Simulation summary

We ran DFT-HSE06 on a neutral missing Se atom (site 2 of 3) in GaMnLa$_3$Se$_7$ in P6$_3$, #173 (24-site supercell) (remark: not the ground state) and found that its calculated largest spacing between adjacent energy levels near the Fermi level is 2.103 eV, its calculated E$_{gap}$ (HOMO-LUMO) is 2.103 eV, its total spin magnetic moment of the cell is 10 Bohr magnetons and its maximum site-projected spin moment is 4.524 Bohr magnetons.
We ran DFT-HSE06 on a P substitutional on Te (next to 3 K, 1 Sc and 2 Y) in ScYK$_2$Te$_4$ in P2/m, #10 (on 1 of 16 sublattice sites) and found that its calculated largest spacing between adjacent energy levels near the Fermi level is 1.656 eV and its calculated E$_{gap}$ (HOMO-LUMO) is 0.000 eV.
When a Zn substitutional on Tl in TaTlRa$_2$O$_6$ in Fm$\bar{3}$m, #225 (on 1 of 4 sublattice sites) is calculated with DFT-r2SCAN, the calculated largest spacing between adjacent energy levels near the Fermi level is 2.589 eV and the calculated E$_{gap}$ (HOMO-LUMO) is 0.000 eV.
We ran DD-r2SCANH on Zn$_5$CdS$_3$Se$_3$ in Cm, #8 and found that its calculated largest spacing between adjacent energy levels near the Fermi level is 3.040 eV and its calculated E$_{gap}$ (HOMO-LUMO) is 3.040 eV.
When a Hg substitutional on Ga (site 2 of 3) in Ga$_3$In$_5$Se$_5$S$_3$ in P3m1, #156 (11.1% Hg substitution) is calculated with DD-r2SCANH, the calculated largest spacing between adjacent energy levels near the Fermi level is 0.828 eV, the calculated E$_{gap}$ (HOMO-LUMO) is 0.185 eV and the maximum site-projected spin moment is 0.083 Bohr magnetons.
We ran N12-SX on HfIn$_2$MgO$_6$ in R3, #146 and found that its calculated largest spacing between adjacent energy levels near the Fermi level is 4.356 eV and its calculated E$_{gap}$ (HOMO-LUMO) is 4.356 eV.
When Zn$_3$Hg$_3$Se$_2$Te$_4$ in Pmm2, #25 is calculated with DFT-r2SCAN, the calculated largest spacing between adjacent energy levels near the Fermi level is 0.209 eV and the calculated E$_{gap}$ (HOMO-LUMO) is 0.209 eV.
When a neutral Te self-interstitial in Zn$_2$HgTe$_3$ in Pm, #6 (24-site supercell) is calculated with DFT-HSE06, the calculated largest spacing between adjacent energy levels near the Fermi level is 1.128 eV and the calculated E$_{gap}$ (HOMO-LUMO) is 1.128 eV.
When an Ir substitutional on vanadium in VTaO$_5$ in Pnma, #62 (on 1 of 4 sublattice sites) is calculated with DFT-HSE06, the calculated largest spacing between adjacent energy levels near the Fermi level is 2.311 eV and the calculated E$_{gap}$ (HOMO-LUMO) is 2.311 eV.
We ran HISS on a N substitutional on O (site 5 of 5) in lutetium pyrosilicate in P2$_1$/m, #11 (on 1 of 28 sublattice sites) (remark: doubtful) and found that its calculated largest spacing between adjacent energy levels near the Fermi level is 3.991 eV. Experiment gives undoped Lu2Si2O7 (C2/m) an optical gap of 7.15 eV (10 K, exciton peak in synchrotron VUV luminescence excitation).
When yttrium niobate in P2/c, #13 is calculated with HSEsol, the calculated largest spacing between adjacent energy levels near the Fermi level is 5.008 eV and the calculated E$_{gap}$ (HOMO-LUMO) is 5.008 eV. When YNbO4 (C2/c) is measured, the band gap is 4.1 eV (powder, absorption edge and luminescence excitation).
When magnesium orthosilicate in Cmc2$_1$, #36 is calculated with HSEsol, the calculated largest spacing between adjacent energy levels near the Fermi level is 6.940 eV and the calculated E$_{gap}$ (HOMO-LUMO) is 6.940 eV. As measured, Mg2SiO4 (forsterite, Pnma) has a band gap of 8.8 eV.